| Crystal | Symmetry | Functional | Estimated lowest 4f→5d absorption energy of Ce³⁺ [eV] |
|---|---|---|---|
| LaYF6 | P-6 | PBEsol ΔSCF, scaled to measurement | 5.14 |
| Ca2P2Se6 | P21/c | PBEsol ΔSCF, scaled to measurement | 2.92 |
| cubic YOF | F-43m | PBEsol ΔSCF, scaled to measurement | 3.53 |
| orthorhombic YOBr | Pmmn | PBEsol ΔSCF, scaled to measurement | 3.50 |